DFT results

AM05 gives Ga2AsBi (#115) (biaxially strained by -0.75% in the (110) plane) a volume of 27.5 Å³ per atom.
PBE+D3(BJ) gives NbSSe (P-6m2) a volume of 19.3 Å³ per atom.
SevenNet-l3i5 (machine-learned potential) gives TiZrSi2O8 (I-4m2) a volume of 10.7 Å³ per atom.
When unstrained NiSi2 (Fm-3m) is measured, the volume is 13.17 Å³/atom (diffraction). PET-OMAD-S (machine-learned potential) predicts that nickel silicide (NiSi2) (#225) (uniaxially strained by -3% along [001]) has a volume of 13.0 Å³ per atom.
PBEsol predicts that cesium gadolinium silver chloride (Cs2GdAgCl6) (#225) has a volume of 29.9 Å³ per atom.
PBEsol gives zinc-blende SnGe (under an applied pressure of 6 GPa) a volume of 26.3 Å³ per atom.
PBEsol predicts that barium lanthanum copper oxide (Ba2LaCu3O7) (#47) (under an applied pressure of 10 GPa) has a volume of 12.6 Å³ per atom.
vdW-DF predicts that magnesium cadmium tin selenide (Mg2CdSnSe4) (#25) has a volume of 31.5 Å³ per atom.
r²SCAN predicts that Na2AgSbBr6 (#225) has a volume of 34.1 Å³ per atom.
SevenNet-l3i5 (machine-learned potential) predicts that the Au-Cu-In compound Au2CuIn (#156) has a volume of 18.1 Å³ per atom.
EAM (force field) predicts that the Ag-Co-Ni compound AgCo2Ni (#139) has a volume of 12.9 Å³ per atom.
Experimentally, unstrained BPO4 (I-4) has a volume of 10.38 Å³/atom (diffraction). MACE-MPA-0 (machine-learned potential) gives cristobalite-like BPO4 (uniaxially strained by -0.5% along [110]) a volume of 11.0 Å³ per atom.
LDA gives cadmium mercury telluride (CdHgTe2) (#156) (under an applied pressure of 2 GPa) a volume of 32.1 Å³ per atom.
Experiment gives In6WO12 (R-3) a volume of 12.19 Å³/atom (diffraction). CHGNet 0.3.0 (machine-learned potential) predicts that In6WO12 (R-3) has a volume of 12.8 Å³ per atom.
PBEsol predicts that the Mn-Al-Sn compound MnAlSn (#129) has a volume of 16.8 Å³ per atom.
As measured, LaAlGe (I41md) has a volume of 23.23 Å³/atom (diffraction). PBE gives LaAlGe (I41md) a volume of 23.7 Å³ per atom.